DFT results

At the PET-MAD-S 1.6 (machine-learned potential) level, intermetallic W₂Ru₅Ni (space group Amm2) (-2% (001) biaxial strain) shows a V/N of 13.3 Å^3/atom. According to r²SCAN, intermetallic Co₂AgNi₅ (space group P2) has a V/N of 11.4 Å^3/atom. At the PET-OMAD-S (machine-learned potential) level, RbBe₄As₃ (rubidium beryllium arsenide) (space group P4/mmm) shows a V/N of 17.5 Å^3/atom. According to PBEsol, TaGe₂ (tantalum germanide) (space group Pnma) has a V/N of 16.6 Å^3/atom. Experiment gives TaGe2 (P6222) a volume of 15.79 Å³/atom (diffraction).